Formula  Space group  Case  Method  Remark  Result  experiment
anatase-type zirconia  -  +0.5% [001] uniaxial strain  PET-MAD-S 1.6 (machine-learned potential)  -  average volume per atom 14 Å3/atom  unstrained ZrO2 (P21/c): volume 11.72 Å³/atom (diffraction)
Ca3Ag3SbPAs  P-6  +0.5% biaxial strain in the (0001) plane  DFT-PBEsol  -  cell length a 7.194 Å; c-axis length 4.288 Å; crystallographic density D<sub>x</sub> 5.803 g/cm³; average distance from each atom to its closest neighbor 2.800 Å; shortest Sb nearest-neighbour distance 2.817 Å; distance from antimony to the furthest atom in its first coordination sphere 3.118 Å  -
MgNiTi2O6  R3  -  DFT-PBEsol  doubtful  calculated bandgap energy 1.1 eV  -
monoclinic Ag<sub>2</sub>CoSnO<sub>4</sub>  No. 12  ferromagnetic (110) planes stacked antiferromagnetically  DFT (LDA)  doubtful: it includes the strain energy of another functional's geometry  energy relative to the ferromagnetically initialized state -32.21 meV per Co atom  -
trigonal GeSnS<sub>3</sub>Se  No. 156  biaxial ε<sub>∥</sub> = -3%, (0001) plane  r²SCAN+D3(BJ)  -  (0001) out-of-plane strain 2.118 %  -
trigonal HfTiVN<sub>3</sub>  No. 156  -  SevenNet-l3i5 (machine-learned potential)  -  K<sub>0</sub> 251 GPa  -
orthorhombic Cd<sub>2</sub>TiO<sub>4</sub>  No. 55  -  DFT-PBE  doubtful  lowest zone-centre optic mode frequency (negative when imaginary) -159.9 cm^-1  -
monoclinic NiAl<sub>2</sub>In  No. 10  biaxial ε<sub>∥</sub> = -2.4%, (001) plane  PET-OMAD-S (machine-learned potential)  -  strain energy E<sub>s</sub> 7.385 meV/atom; avg. in-plane stress (+ = tension) -3.084 GPa  -
orthorhombic ordered In<sub>0.25</sub>Al<sub>0.75</sub>Sb  No. 25  -  GW (G0W0 from PBEsol)  -  calculated bandgap energy 1.2 eV  -
tetragonal HfZrIr<sub>6</sub>B  No. 99  -  vdW-DF-cx  -  DOS near E<sub>F</sub> (about ±0.2 eV) 0.403 states/eV per atom  -
rhombohedral PbSiS3  R3c  -2% [0001] uniaxial strain  SCAN  -  calculated lowest direct band-gap energy E<sub>dir</sub> 1.554 eV  -
monoclinic LuGaO<sub>3</sub>  No. 12  -  DFT-PBE  doubtful  directional harmonic mean hole mass ⟨1/m<sub>h</sub>*⟩⁻¹ 1.216 mₑ  -
trigonal ordered CuS<sub>0.5</sub>Se<sub>0.5</sub>  No. 156  -  DFT-PBE  -  ΔE<sub>f</sub> -0.2 eV/atom  -
marcasite-type ruthenium diarsenide  -  biaxial ε<sub>∥</sub> = +2%, (001) plane  DFT-PBE  -  average volume per atom 18 Å3/atom  unstrained RuAs2 (Pnnm): volume 16.61 Å³/atom (diffraction)
Y3Ti3Al2C2  P4mm  -  DFT (LDA)  -  DOS near E<sub>F</sub> (about ±0.2 eV) 0.711 states/eV per atom  -
2H-silver indium oxide  -  -3% biaxial (0001) strain at constant perpendicular cell length  DFT-PBE  -  calculated lowest direct band-gap energy E<sub>dir</sub> 1.020 eV  unstrained AgInO2 (3-layer polytype, R-3m): smallest direct gap 3.0 eV (powder, diffuse reflectance)
monoclinic PtBrCl  No. 9  biaxial ε<sub>∥</sub> = +1%, (010) plane  rev-vdW-DF2  -  m<sub>e</sub>* 0.60 mₑ  -
rhombohedral ZrSiC<sub>2</sub>  No. 160  at p = 7.5 GPa  LAK  -  m<sub>e</sub>* 0.73 mₑ  -
RhIrO4  Cmmm  -  DFT-PBEsol  -  DOS near E<sub>F</sub> (about ±0.2 eV) 0.505 states/eV per atom  -
rhombohedral SrAg<sub>4</sub>AsBi  No. 160  -  DFT-PBE  -  DOS near E<sub>F</sub> (about ±0.2 eV) 0.179 states/eV per atom  -
orthorhombic Ba<sub>2</sub>FeVO<sub>6</sub>  No. 25  -4.5% biaxial (100) strain at constant perpendicular cell length  DFT-PBEsol  -  magnetic moment per atom 0.3 μB/atom  -
trigonal Ti<sub>3</sub>Nb<sub>3</sub>Al<sub>2</sub>C<sub>4</sub>  No. 156  +2% [11-20] uniaxial strain  DFT (LDA)  -  DOS near E<sub>F</sub> (about ±0.4 eV) 0.328 states/eV per atom  -
monoclinic ordered Ge<sub>1.5</sub>Si<sub>1.5</sub>N<sub>4</sub>  No. 5  +2.4% biaxial (010) strain at constant perpendicular cell length  PET-OMat-S (machine-learned potential)  -  strain energy E<sub>s</sub> 17.81 meV/atom; avg. in-plane stress (+ = tension) 10.63 GPa  -
orthorhombic Re<sub>3</sub>Al  No. 63  -  LDA (VWN)  -  DOS near E<sub>F</sub> (about ±0.2 eV) 0.713 states/eV per atom  -